Computed values

According to LDA, SrPbMo2O8 [I-4] has a longitudinal speed of sound in a polycrystal of 4.602 km/s, a transverse speed of sound in a polycrystal of 2.297 km/s and an elastic Debye temperature of 318.3 K. According to GGA-PBEsol, BaLi [Pm-3m] has a longitudinal speed of sound in a polycrystal of 2.610 km/s, a transverse speed of sound in a polycrystal of 1.558 km/s and an elastic Debye temperature of 149.5 K. According to GGA-PBEsol, HfPtSi [F-43m] (+1.5% biaxial strain in the (111) plane) has a longitudinal speed of sound in a polycrystal of 4.603 km/s, a transverse speed of sound in a polycrystal of 2.388 km/s and an elastic Debye temperature of 299.3 K. At the PET-OMAD-S (machine-learned potential) level, perovskite KMgF3 [Pm-3m] shows a longitudinal speed of sound in a polycrystal of 6.511 km/s, a transverse speed of sound in a polycrystal of 3.824 km/s and an elastic Debye temperature of 540.6 K. In experiments on it, the longitudinal speed of sound is 6.683 km/s (cubic perovskite, 298 K, Hill average of single-crystal elastic constants, ultrasonic pulse), the transverse speed of sound is 3.934 km/s (perovskite, single crystal, 293 K, Hill average of single-crystal constants, ultrasonic pulse) and the Debye temperature is 570 K (120 K, from elastic constants, VRH average of Reshchikova's). At the PET-OMAD-S (machine-learned potential) level, CaH2 [Fm-3m] shows a longitudinal speed of sound in a polycrystal of 7.020 km/s, a transverse speed of sound in a polycrystal of 4.248 km/s and an elastic Debye temperature of 598.5 K. According to GGA-PBEsol, rock-salt MgS has a longitudinal speed of sound in a polycrystal of 7.523 km/s, a transverse speed of sound in a polycrystal of 4.523 km/s and an elastic Debye temperature of 575.3 K. At the PET-OMAD-S (machine-learned potential) level, Pt [Fm-3m] shows a longitudinal speed of sound in a polycrystal of 3.828 km/s, a transverse speed of sound in a polycrystal of 1.355 km/s and an elastic Debye temperature of 185.9 K. As measured, it has a longitudinal speed of sound of 3.96 km/s (polycrystal, 293 K), a transverse speed of sound of 1.67 km/s (298 K) and a Debye temperature of 233 K (calorimetric, low temperature). At the PET-OMAD-S (machine-learned potential) level, zinc-blende InP shows a longitudinal speed of sound in a polycrystal of 4.709 km/s, a transverse speed of sound in a polycrystal of 2.577 km/s and an elastic Debye temperature of 291.0 K. Measurements on InP (F-43m) find a longitudinal speed of sound of 4.99 km/s, a transverse speed of sound of 3.1 km/s and a Debye temperature of 425 K. According to PET-OMAD-S (machine-learned potential), antiperovskite CdCNi3 has a longitudinal speed of sound in a polycrystal of 5.739 km/s, a transverse speed of sound in a polycrystal of 2.887 km/s and an elastic Debye temperature of 433.0 K. Experimentally, CdCNi3 (Pm-3m) has a Debye temperature of 352 K (calorimetric, specific heat). At the PET-OMAD-S (machine-learned potential) level, CsCl-type BePd shows a longitudinal speed of sound in a polycrystal of 5.486 km/s, a transverse speed of sound in a polycrystal of 2.760 km/s and an elastic Debye temperature of 414.9 K. At the EAM (force field) level, Zr [Fm-3m] shows a longitudinal speed of sound in a polycrystal of 4.424 km/s, a transverse speed of sound in a polycrystal of 2.062 km/s and an elastic Debye temperature of 242.2 K. As measured, Zr (P63/mmc) has a longitudinal speed of sound of 4.65 km/s (polycrystal, 293 K), a transverse speed of sound of 2.3 km/s and a Debye temperature of 291 K (calorimetric, low-temperature limit). At the GGA-PBEsol level, HfTaB4 [Pmmm] shows a longitudinal speed of sound in a polycrystal of 7.180 km/s, a transverse speed of sound in a polycrystal of 4.500 km/s and an elastic Debye temperature of 700.2 K. According to PET-OMat-S (machine-learned potential), Al3P2N [Cmc21] has a longitudinal speed of sound in a polycrystal of 8.422 km/s, a transverse speed of sound in a polycrystal of 4.739 km/s and an elastic Debye temperature of 615.1 K. According to PET-OMAD-S+D3(BJ) (machine-learned potential), BaCl2 [Fm-3m] (in the SrCl2 lattice) has a longitudinal speed of sound in a polycrystal of 4.173 km/s, a transverse speed of sound in a polycrystal of 1.378 km/s and an elastic Debye temperature of 156.6 K. At the GGA-PBEsol level, ZrPtGe [F-43m] (under uniaxial strain of -3% in the [110] direction) shows a longitudinal speed of sound in a polycrystal of 4.924 km/s, a transverse speed of sound in a polycrystal of 2.500 km/s and an elastic Debye temperature of 312.5 K. According to GGA-PBEsol, LiF [Fm-3m] has a longitudinal speed of sound in a polycrystal of 7.374 km/s, a transverse speed of sound in a polycrystal of 4.469 km/s and an elastic Debye temperature of 734.7 K. In the lab, it shows a longitudinal speed of sound of 7.203 km/s (rock salt, 297 K, adiabatic, Hill average from single-crystal constants, resonance), a transverse speed of sound of 4.31 km/s and a Debye temperature of 732 K (measured at about half the Debye temperature). At the PET-OMAD-S (machine-learned potential) level, α-CsCl shows a longitudinal speed of sound in a polycrystal of 2.773 km/s, a transverse speed of sound in a polycrystal of 1.589 km/s and an elastic Debye temperature of 163.0 K. In experiments on CsCl (Pm-3m), the longitudinal speed of sound is 2.809 km/s (CsCl type, 298 K, Hill average from single-crystal constants, ultrasonic pulse), the transverse speed of sound is 1.585 km/s (CsCl structure, polycrystal, derived from elastic constants and density, VRH average) and the Debye temperature is 174 K (CsCl type, calorimetric). According to LDA, B1 PbTe has a longitudinal speed of sound in a polycrystal of 3.228 km/s, a transverse speed of sound in a polycrystal of 1.863 km/s and an elastic Debye temperature of 192.2 K. In the lab, it shows a longitudinal speed of sound of 2910 m/s (300 K, ultrasonic pulse-echo), a transverse speed of sound of 1559 m/s, or 1.559 km/s and a Debye temperature of 127 K (NaCl type, 298 K, diffraction, X-ray Debye-Waller factors). At the PET-OMAD-S (machine-learned potential) level, C15 LuRh2 [Fd-3m] shows a longitudinal speed of sound in a polycrystal of 4.525 km/s, a transverse speed of sound in a polycrystal of 2.288 km/s and an elastic Debye temperature of 298.4 K. According to GFN1-xTB (tight binding), B1 AgCl has a longitudinal speed of sound in a polycrystal of 3.703 km/s, a transverse speed of sound in a polycrystal of 1.276 km/s and an elastic Debye temperature of 154.9 K. Experiment gives it a longitudinal speed of sound of 3.132 km/s (rock salt, 293 K, Hill average of single-crystal constants, ultrasonic pulse), a transverse speed of sound of 1.194 km/s (rock salt, 295 K, Hill average of single-crystal elastic constants, ultrasonic pulse) and a Debye temperature of 183 K (298 K, calorimetric, fitted to room-temperature data). At the GGA-PBEsol level, cubic Rb2S (under uniaxial strain of +0.75% in the [001] direction) shows a longitudinal speed of sound in a polycrystal of 3.096 km/s, a transverse speed of sound in a polycrystal of 1.637 km/s and an elastic Debye temperature of 163.0 K. At the GGA-PBEsol level, InGa3Sb4 [P-43m] shows a longitudinal speed of sound in a polycrystal of 3.886 km/s, a transverse speed of sound in a polycrystal of 2.186 km/s and an elastic Debye temperature of 232.9 K. According to GGA-PBE, rock-salt CdO has a longitudinal speed of sound in a polycrystal of 4.944 km/s, a transverse speed of sound in a polycrystal of 2.409 km/s and an elastic Debye temperature of 338.4 K. Experiment gives CdO (Fm-3m) a Debye temperature of 450 K. According to PET-OMat-S (machine-learned potential), Cu3Au-type ZrIr3 has a longitudinal speed of sound in a polycrystal of 5.145 km/s, a transverse speed of sound in a polycrystal of 2.959 km/s and an elastic Debye temperature of 390.5 K. At the LDA level, zinc-blende ZnSe [F-43m] shows a longitudinal speed of sound in a polycrystal of 4.545 km/s, a transverse speed of sound in a polycrystal of 2.387 km/s and an elastic Debye temperature of 284.9 K. As measured, it has a longitudinal speed of sound of 4.27 km/s (298 K), a transverse speed of sound of 2.46 km/s and a Debye temperature of 273 K. According to LDA, rock-salt LiH has a longitudinal speed of sound in a polycrystal of 10.95 km/s, a transverse speed of sound in a polycrystal of 7.439 km/s and an elastic Debye temperature of 1235 K. Experimentally, it has a longitudinal speed of sound of 10.15 km/s (polycrystal, 298 K, 7Li isotope, Voigt average of single-crystal constants, ultrasound), a transverse speed of sound of 7.18 km/s (polycrystal, 298 K, 6Li isotope, ultrasound) and a Debye temperature of 1190 K (calorimetric, 7LiH, low-temperature value). At the GGA-PBEsol level, half-Heusler HfNiSn [F-43m] shows a longitudinal speed of sound in a polycrystal of 4.856 km/s, a transverse speed of sound in a polycrystal of 2.804 km/s and an elastic Debye temperature of 351.6 K. At the GGA-PBEsol level, B4AsN3 [P-43m] shows a longitudinal speed of sound in a polycrystal of 11.62 km/s, a transverse speed of sound in a polycrystal of 7.393 km/s and an elastic Debye temperature of 1226 K. According to GGA-PBEsol, AlB3N4 [P-43m] (+2.25% shear deformation between [110] and [001]) has a longitudinal speed of sound in a polycrystal of 13.63 km/s, a transverse speed of sound in a polycrystal of 8.410 km/s and an elastic Debye temperature of 1446 K. According to GGA-PBEsol, ZnO [F-43m] (under uniaxial strain of -4.5% in the [111] direction) has a longitudinal speed of sound in a polycrystal of 5.905 km/s, a transverse speed of sound in a polycrystal of 2.519 km/s and an elastic Debye temperature of 374.9 K. Experiment gives unstrained ZnO (P63mc) a transverse speed of sound of 2945 m/s (single crystal, thickness shear mode) and a Debye temperature of 419 K (298 K, from elastic constants, sound velocities). Experiment gives unstrained ZnO (hexagonal, point group 6mm, P63mc) a longitudinal speed of sound of 6.4 km/s (single crystal, extensional mode). At the GGA-PBEsol level, Li8Se3S [Pm-3m] shows a longitudinal speed of sound in a polycrystal of 5.296 km/s, a transverse speed of sound in a polycrystal of 3.267 km/s and an elastic Debye temperature of 418.2 K. At the GGA-PBEsol level, alpha-Sn [Fd-3m] (-0.8% biaxial strain in the (110) plane) shows a longitudinal speed of sound in a polycrystal of 3.593 km/s, a transverse speed of sound in a polycrystal of 1.970 km/s and an elastic Debye temperature of 200.6 K. As measured, unstrained Sn (I41/amd) has a transverse speed of sound of 1.67 km/s (293 K, isotropic solid). As measured, unstrained Sn (gray, Fd-3m) has a Debye temperature of 210 K. As measured, unstrained Sn (phase not stated) has a longitudinal speed of sound of 3.32 km/s (bulk (plate) velocity).